1. Ta3Nb3Sn2 [R32]: r²SCAN rigidity modulus 24 GPa, Young's modulus 68 GPa
2. Mg3Se4 [P21212]: r2SCAN+rVV10 density ρ 3.80 g/cm^3, cohesion energy 3.48 eV atom⁻¹
3. TlSbPo2 [P63/mmc]: r2SCAN+rVV10 formation energy from the elements -0.12 eV atom⁻¹
4. CuPd4O5 [C2/c]: r2SCAN+U magnetic moment per atom 0.00 μB per atom
5. Mg4HfN4 [Cmcm]: r²SCAN splitting between the lowest and next conduction bands at the conduction band minimum 1.81 eV, smallest separation ΔE_min to the next band for near-edge hole states 0.04 eV, minimum eigenvalue of the hole effective-mass tensor 0.91 m0, highest hole effective mass in any crystal direction 6.37 m0, abs(Ev↑ − Ev↓) 0.00 eV, energy separation between the highest and second-highest valence bands at the VBM k-point 0.33 eV
6. Cs5InPb8 [R-3m]: r2SCAN+rVV10 mean atomic volume 42.6 Å³/atom
7. AgGaSi2AsP3 [P1], temperature: 300, grain: 50, mass of: As, mass: 31.0: Boltzmann equation in the hybrid HSE06, with As's mass set to 31 κl,avg (grain size 50 nm, T = 300 K, BTE/HSE06, mass of one species changed) 3.73 W/m·K
8. LiCu2TaTe4 [P-42m], temperature: 300: Boltzmann equation in PET-MAD, on a structure that the potential relaxed and DFT didn't mean lattice thermal conductivity κL at 300 K (BTE, machine learning potential) 4.86 W/m·K, largest eigenvalue of the κl tensor at 300 K (MLIP + BTE) 6.57 W/m·K, lattice thermal conductivity along the least conductive direction at 300 K (BTE, machine-learned potential) 1.44 W/m·K, ratio of κL along the most conductive direction to that along the least conductive at 300 K (Boltzmann transport, ML interatomic potential) 4.57, κL,avg (300 K, isotopically pure, BTE, MLIP) 4.92 W/m·K, average fractional linewidth Γ/ω at T = 300 K from the phonon BTE with an ML potential 2.06 %
9. TiCuSiTe [P4/nmm]: r²SCAN formation energy from the elements -0.29 eV atom⁻¹
10. CrB2 [P63/mmc], (20-21) surface, no spin: r²SCAN E_vac − EF 4.43 eV [expt.: CrB2 (P6/mmm): work function 3.36 eV]
11. SmInS3 [P2_1/m]: HSE06+D3 mean atomic volume 21.5 Å³/atom
12. Zr4O5N2 [I4cm]: r²SCAN magnetic moment per atom 0.00 μB per atom
13. Ni9In7Ga2 [P6/mmm]: r²SCAN phonon-limited electrical resistivity at 300 K in the lowest-resistivity direction 3.26 micro-ohm cm, electrical resistivity anisotropy ratio (max/min) 8.99, Ziman resistivity ρe-ph at T = 77 K (r²SCAN) 1.23 micro-ohm cm, phonon-limited (1/ρ)(dρ/dT) at T = 300 K from r2SCAN 0.362 % per K, Drude relaxation time at 300 K (r2SCAN) 24.0 fs, Drude plasma frequency calculated with r2SCAN 5.06 eV
14. Sn2TeI2 [R-3m], wavelength: 630, thickness: 500, diameter: 5, bias: 0, gap: HSE06, bands: semilocal: AMSET (on r2SCAN's bands) electron mobility in the photodiode 58.0 cm² V⁻¹ s⁻¹, hole mobility in the photodiode 62.3 cm² V⁻¹ s⁻¹
15. B2CN [Pmma]: r²SCAN magnetic moment per atom 0.00 μB per atom
16. CrB3 [R-3m], element: Cr: r2SCAN, harmonic RMS displacement of Cr along one axis at 298 K (r2SCAN) 0.046 Å
17. (1 1 1)-oriented TlBaCu4Se4 surface [Cmmm]: r²SCAN E_vac − EF 4.95 eV
18. TiO2 [C2/m], temperature: 300: Boltzmann equation in PET-MAD, on a structure that the potential relaxed and DFT didn't relative coherence contribution to the lattice thermal conductivity at 300 K (BTE, machine-learned potential) 10.36 %, relative weight of the four-phonon channel in the scattering of phonons that carry heat, from MLIP-based Boltzmann transport at 300 K 7.4 %, MLIP-BTE mean free path Λ50 at 50% thermal conductivity accumulation at 300 K 28.9 nm, lattice thermal conductivity along the a axis at 300 K from the Boltzmann transport equation with a machine learning interatomic potential 6.55 W/m·K, lattice thermal conductivity along the b axis at 300 K from the Boltzmann transport equation with a machine-learning potential 9.84 W/m·K, κph ∥ c (300 K, BTE, ML potential) 6.36 W/m·K [expt.: TiO2 (P42/mnm): thermal conductivity 9.3 W/(m K) (along c, 295 K, time-domain thermoreflectance); TiO2 (rutile, P42/mnm): thermal conductivity 8.8 W/(m K) (single crystal, in the basal plane, 313 K)]
19. (0 1 0)-oriented ordered W0.5Mo0.5Te2 surface [Cm]: r²SCAN (remark: perhaps lowered by a distortion) surface energy per unit area 0.73 J m⁻²
20. Zr2NbBeB5 [Amm2]: r²SCAN rigidity modulus 229 GPa, Young's modulus 519 GPa
21. double perovskite Ba2ScTaO6: r²SCAN static dielectric constant κ 38.4
22. MgV2N3 [P63/mmc]: r²SCAN ωp,min over all directions 2.63 eV, intraband plasma frequency maximised over crystal directions 3.03 eV, ωp,a 3.03 eV, ωp (E ∥ b) 3.03 eV, plasma energy along the c direction 2.63 eV, √⟨v_F²⟩ 2.39 10⁵ m/s
23. InPS4 [I-4]: r²SCAN density ρ 3.04 g/cm^3, energy above the convex hull of competing phases -7 meV atom⁻¹, cohesion energy 3.43 eV atom⁻¹ [expt.: density 3.16 g/cm³ (tetragonal)]
24. GeSb2O5 [Cmc2_1]: a calculation of effective masses (r2SCAN on PBE0's structure, without spin-orbit coupling) avg. mh* 2.57 m0, minimum eigenvalue of the hole effective-mass tensor 1.28 m0, highest hole effective mass in any crystal direction 18.72 m0, hole DOS mass 5.04 m0, energy separation between the highest and second-highest valence bands at the VBM k-point 0.63 eV, smallest separation ΔE_min to the next band for near-edge hole states 0.13 eV